First-principles data

TaMo$_{2}$S$_{5}$Te (P3m1, no. 156)
functional: r2SCAN+D3(BJ)
lowest zone-center optical phonon frequency (negative if imaginary): 21.88 1/cm

LiScTe$_{2}$ (Pnnm, no. 58)
functional: HSE
remark: doubtful: it includes the strain energy of another functional's geometry
energy relative to the ordered P$\bar{3}$m1 structure: 41.63 meV per atom

Sr2PtI (P21/m)
functional: HSE
remark: doubtful: it includes the strain energy of another functional's geometry
E$_{form}$: -1.21 eV atom⁻¹

AlAsSe (P21/m)
functional: rev-vdW-DF2
computed minimum direct band gap: 0.950 eV

UCoGa5 (P4/mmm), +2% uniaxial strain along [001]
functional: GGA-PBEsol
V/N: 16.6 Å³/atom
lab value: unstrained UCoGa5 (P4/mmm): volume = 17.21 Å³/atom (diffraction)

Co6SiGe3 (Cm)
functional: GGA-PBEsol
V/N: 12.1 Å³/atom

wurtzite CdS (P63mc), -0.5% uniaxial strain along [1-100]
functional: r²SCAN
m$_{h}$* (harmonic average over directions): 0.420 m_e
total energy per atom referenced to zero strain: 0.130 meV per atom
σ (uniaxial, tension positive): -0.237 GPa
lab value: unstrained CdS (wurtzite, P63mc): hole mass = 0.8 m_e

Co$_{6}$BSn$_{2}$ (P$\bar{6}$2m, no. 189)
functional: PET-OMat-S (machine-learned potential)
remark: without LO-TO splitting
highest-frequency Γ mode without LO–TO splitting: 567 1/cm

Fe$_{6}$InGaB (P$\bar{6}$, no. 174), no spin
functional: DFT-LDA
density of states N(E) averaged over approximately E$_{F}$ ± 0.2 eV: 2.036 states/eV per atom

Sc$_{3}$CoIn$_{2}$ (P4/mmm, no. 123)
functional: PBEsol+DMFT
maximum long-time d-shell magnetic moment in the paramagnetic phase: 0.429 μB
largest instantaneous d-electron local moment: 1.484 μB
mass enhancement m*/m: 1.272

LiMgPdPb (F-43m)
functional: MACE-MPA-0 (machine-learned potential)
lowest zone-center optical phonon frequency (negative if imaginary): 100.5 1/cm

ZnIrH6 (R-3)
functional: SevenNet-l3i5 (machine-learned potential)
remark: doubtful: it relaxed to a cell whose proportions differ from the given one's by over 8%
E$_{form}$: 0.14 eV atom⁻¹

Sc$_{4}$Bi$_{3}$Se (Pm$\bar{3}$m, no. 221), Immm order with 50% unlike pairs
functional: r²SCAN
E$_{form}$: -1.05 eV atom⁻¹

SbNiCl$_{6}$ (R$\bar{3}$, no. 148), at 3 GPa
functional: SOGGA
magnetization M: 0.15 μB per atom

MnZn$_{6}$ (Cmmm, no. 65)
functional: mBEEF
magnetization M: 0.45 μB per atom

IrCuAl$_{2}$ (Cmme, no. 67), -2.4% uniaxial strain along [010]
functional: GGA-PBEsol
density of states N(E) averaged over approximately E$_{F}$ ± 0.2 eV: 0.088 states/eV per atom
total energy per atom referenced to zero strain: 7.384 meV per atom
σ (uniaxial, tension positive): -7.443 GPa

Ba$_{5}$Ga$_{6}$ (P$\bar{6}$m2, no. 187)
functional: TPSS
density of states N(E) averaged over approximately E$_{F}$ ± 0.4 eV: 0.618 states/eV per atom

TiFe3Al2 (P4/mmm), -3.6% biaxial strain in the (001) plane
functional: PET-OMat-S (machine-learned potential)
total energy per atom referenced to zero strain: 27.26 meV per atom
average of the two in-plane principal stresses (tension taken as positive): -10.44 GPa

CrTe$_{2}$ (C2/m, no. 12), spins up-up-down
functional: HSE
magnetization M: 0.28 μB per atom
lab value: CrTe2 (P-3m1): saturation moment per atom = 0.5667 μB

F2 I2 Ru1 (#65)
functional: HISS
remark: not the ground state
magnetization M: 0.40 μB per atom

TiNi$_{3}$ (Pmmn, no. 59), at 15 GPa
functional: MS-PBEl
V/N: 10.8 Å³/atom
lab value: TiNi3 (P63/mmc) at ambient pressure: volume = 11.67 Å³/atom (diffraction)

LuMn$_{2}$Sn$_{2}$ (I4/mmm, no. 139), -3% biaxial strain in the (100) plane
functional: HSE
remark: not the ground state
V/N: 22.4 Å³/atom

La4Y3AlO12 (P-1), +2.4% biaxial strain in the (100) plane, other dimensions held
functional: PET-OMAD-S (machine-learned potential)
total energy per atom referenced to zero strain: 14.04 meV per atom
average of the two in-plane principal stresses (tension taken as positive): 6.227 GPa

PbCdSTe (R3m, no. 160)
functional: HSE
cell length a: 4.252 Å
unit-cell edge length c: 41.52 Å
ρ: 7.343 g/cm³
average nearest-neighbour interatomic distance: 2.948 Å
shortest Cd nearest-neighbour distance: 2.810 Å
longest Cd bond length in the first coordination shell: 3.044 Å

C$_{12}$H$_{20}$CoN$_{2}$O$_{12}$ (C2/m, no. 12), at 1.5 GPa
functional: optB88-vdW
max. atomic spin moment m$_{s}$: 2.652 μB

CaTiGeO$_{5}$ (C2/c, no. 15)
functional: rigid-ion Morse (force field)
V/N: 12.4 Å³/atom

URuGa (P$\bar{6}$2m, no. 189)
functional: PET-OMat-S (machine-learned potential)
V/N: 18.2 Å³/atom

BaCdAu$_{2}$As$_{2}$ (P$\bar{3}$m1, no. 164)
functional: AM05
density of states N(E) averaged over approximately E$_{F}$ ± 0.2 eV: 0.185 states/eV per atom

CsK$_{2}$MnS$_{4}$ (I$\bar{4}$2m, no. 121)
functional: mBJ
max. atomic spin moment m$_{s}$: 1.725 μB

HfMo$_{8}$ (I4/mmm, no. 139)
functional: HISS
V/N: 15.9 Å³/atom

Fe$_{4}$Pt$_{3}$Mn (Pmmm, no. 47)
functional: GGA-PBEsol
polycrystalline longitudinal sound velocity: 4.487 km/s
shear sound speed (polycrystalline): 2.307 km/s
Debye temperature from elastic constants: 326.1 K

Zn$_{3}$InFeO$_{6}$ (R3m, no. 160)
functional: DFT-LDA
density of states N(E) averaged over approximately E$_{F}$ ± 0.4 eV: 0.248 states/eV per atom
spin polarization near E$_{F}$: -73.52 %
max. atomic spin moment m$_{s}$: 2.342 μB